When SrSn(AsO4)2 (space group C2/m) is calculated with HSE06, the heat of formation is -1.78 eV/atom.
When Gd2H4S (space group R-3m) is calculated with r2SCAN+rVV10, the heat of formation is -1.19 eV/atom.
When SrPd2Zn3 (space group P6/mmm) is calculated with r2SCAN+rVV10, the heat of formation is -0.55 eV/atom.
When TbPtIn (space group P-62m) is calculated with r2SCAN, the heat of formation is -1.15 eV/atom.
When Sr3(BO3)P (space group P63/mmc) is calculated with r2SCAN+rVV10, the heat of formation is -2.61 eV/atom.
We ran r2SCAN on Ca11Fe2N10 (space group Cm) and found that its heat of formation is -0.89 eV/atom.
We ran r2SCAN on La3Au8Al3 (space group Immm) and found that its heat of formation is -0.75 eV/atom.
We ran r2SCAN on Ti3Pd4Zn4 (space group C2/m) and found that its heat of formation is -0.38 eV/atom.
When LiCdBO3 (space group P-1) is calculated with r2SCAN, the heat of formation is -2.15 eV/atom.
When Li4BaP2 (space group R-3m) is calculated with r2SCAN, the heat of formation is -0.94 eV/atom.
We ran rev-vdW-DF2 on Y3Ag (space group Pnma) and found that its heat of formation is -0.16 eV/atom.
When Co4InO8 (space group F-43m) is calculated with r2SCAN+U, the heat of formation is -1.20 eV/atom.
We ran r2SCAN+rVV10 on GaSb and found that its heat of formation is -0.20 eV/atom. Experimentally, it has a formation enthalpy of -41.9 kJ/mol.
We ran HSE06 on Sc3MoO6 (space group Ia-3) and found that its heat of formation is -3.21 eV/atom.
We ran r2SCAN on ordered Hf0.5Zr2.5C2 (space group C2/m) and found that its heat of formation is -0.83 eV/atom.
When La6Rh2Ag (space group P-31m) is calculated with r2SCAN, the heat of formation is -0.38 eV/atom.